Calculated properties

- cubic K3AsSe3 (P213, #198): r2SCAN's bands fitted to HSE06's (with spin-orbit coupling) energy gap Eg of the band structure used, at the HSE06+SOC level 2.92 eV
- trigonal hydrogen hexacyanocobaltate(III) (CoC6N6H3) (P-31m, #162): DD-r2SCANH calculated E_gap 9.14 eV
- orthorhombic Pt2RhBa6 (Pnnm, #58): r2SCAN B0 21 GPa
- orthorhombic GaCa2PN4 (Pmn21, #31): DD-r2SCANH with spin-orbit coupling calculated E_gap 3.20 eV
- orthorhombic CoCuSr2N2 (Pmmm, #47): Boltzmann equation in r2SCAN mean relative phonon linewidth at 300 K (r2SCAN) 1.1 %
- rhombohedral Ni3Zn2SbO8 (R-3m, #166): r2SCAN enthalpy of formation -1.44 eV/atom
- Ruddlesden–Popper Sr3Ti2O7 (I4/mmm): PBEsol magnetic moment 0.00 μ_B/atom
- trigonal Sn2Pd2Mg (P-3m1, #164): r2SCAN cell volume per atom 19.7 Å³/atom
- hexagonal Pb2CuZr6 (P-62m, #189): Eliashberg theory (on r2SCAN's linear response, with PBEsol's spin-orbit correction) r2SCAN electronic specific heat coefficient γ, including any spin-orbit correction 26.21 mJ/(mol K²), Tc (anisotropic Eliashberg, r2SCAN, any SOC correction included) 1.0 K, electron-phonon coupling constant 0.50, superconducting transition temperature from isotropic Eliashberg theory 0.9 K, clean-limit London penetration depth (r2SCAN, with any spin-orbit correction) 82 nm, intrinsic coherence length ξ0 310.2 nm
- Sc2O2S (P63/mmc): a thermal average over PBEsol's bands (fitted to HSE06's) m*_cond (electrons, HSE06 bands) 0.767 m_e
- Mn3TeO6 (R-3), temperature: 300, grain: 20: Boltzmann equation in PET-OMat, on a structure that the potential relaxed and DFT didn't mean relative phonon linewidth at 300 K (BTE, machine-learning potential) 3.03 %, relative weight of the Wigner coherence term in κ_lat at 300 K (BTE with an ML interatomic potential) 12.40 %, 4ph share of the total scattering rate of heat-carrying phonons at 300 K (phonon BTE with an ML potential) 9.6 %, MFP below which phonons contribute 50% of κ_lat at 300 K (ML potential, BTE) 27.8 nm
- rhombohedral Ni2MnTi3P6O24 (R3, #146): r2SCAN+U enthalpy of formation -2.56 eV/atom
- monoclinic Au2Pd (C2/m, #12): r2SCAN cell volume per atom 16.7 Å³/atom
- tetragonal ZnHo5Se4 (I4/m, #87): r2SCAN ρ 8.47 g cm⁻³, energy relative to the most stable decomposition products 0 meV atom⁻¹, DOS at EF 0.29 per eV per atom
- β-CrPO4 (Cmcm): Boltzmann equation in the hybrid HSE06 (remark: without scattering by spins) max-to-min anisotropy ratio of the phonon thermal conductivity at 300 K from HSE06 BTE calculations 1.34, min. principal κL (300 K, BTE, HSE06) 27.22 W/(m·K), directionally averaged HSE06 κL at 300 K 30.75 W/(m·K)
- Pd3P (Pnma): PBEsol cell volume per atom 14.3 Å³/atom; vs experiment: volume = 14.35 Å³/atom (diffraction)
- tetragonal Cu8Ni4Y (I4/mmm, #139): r2SCAN ρ 8.54 g cm⁻³, energy relative to the most stable decomposition products 35 meV atom⁻¹, cohesive energy Ec 4.23 eV/atom, DOS at EF 0.48 per eV per atom
- Ta4Co2N (Fd-3m), (110) surface: r2SCAN surface formation energy 3.03 J m⁻²
- GdY3V4O16 (C222): r2SCAN+U calculated E_gap 3.36 eV
- cubic copper(I) oxide (Cu2O) (Pn-3m, #224): AMSET without the carriers' screening of phonons (r2SCAN's bands fitted to HSE06's, with spin-orbit coupling) electron drift mobility μ computed using AMSET at a carrier density of 10¹⁹ cm⁻³ and 600 K 33 cm² V⁻¹ s⁻¹
- BaPdS2 (Cmcm): a photodiode's simulation (drift-diffusion, with HSE06's gap and AMSET on r2SCAN+U's bands) PD bandwidth 5.72 GHz, bandwidth-efficiency product (BEP) 5.72 GHz, saturation photocurrent per unit area 1170.4 A/cm²
- orthorhombic CaBa2As2 (Ibam, #72): r2SCAN+rVV10 lattice contribution to the thermal conductivity at 300 K, maximized over direction (Boltzmann equation, r2SCAN functional) 1.67 W/(m·K)
- tetragonal AlTh4Ge (I422, #97): r2SCAN+rVV10 ρ 10.26 g cm⁻³, energy relative to the most stable decomposition products 9 meV atom⁻¹, cohesive energy Ec 5.97 eV/atom, DOS at EF 0.88 per eV per atom
- monoclinic Au5Ca4Ge3 (Cm, #8): r2SCAN ⟨ε2^inter⟩ (λ = 800–2500 nm) 30.0, spectrally averaged (700–1350 nm) volume-normalised absorption of a small nanosphere in water 4.7 μm² per μm³, spectrally averaged (400–700 nm) volume-normalised absorption of a small nanosphere in water 17.7 μm² per μm³
- orthorhombic MgCa2Sr (Cmcm, #63): r2SCAN magnetic moment 0.03 μ_B/atom
- Mg3ZnSe4 (P-43m): r2SCAN+rVV10 ρ 3.75 g cm⁻³, energy relative to the most stable decomposition products 31 meV atom⁻¹, cohesive energy Ec 3.52 eV/atom
- tetragonal Ni6MnGe (P4/mmm, #123): r2SCAN enthalpy of formation -0.20 eV/atom
- tetragonal MgLi2GeTe4 (I-42m, #121): HSE06 magnetic moment 0.00 μ_B/atom
- orthorhombic CuCsSe2 (Pmmm, #47), (010) surface plane: r2SCAN surface formation energy 0.23 J m⁻²
- hexagonal CoK6S4 (P63mc, #186): r2SCAN highest Γ-point phonon frequency without LO–TO splitting 265 cm^-1, fraction of the total IR intensity in the strongest line 28 %, maximum IR mode intensity 569 km/mol per formula unit, volume-normalised total infrared band strength 6.39 km/mol per Å³, frequency of the most intense IR-active mode 187 cm^-1
- brookite (titanium dioxide): r2SCANh calculated E_gap 3.60 eV; vs experiment: band gap = 3.2 eV (brookite)
- monoclinic Ag5LaBa2Se6 (C2/m, #12): r2SCAN enthalpy of formation -1.22 eV/atom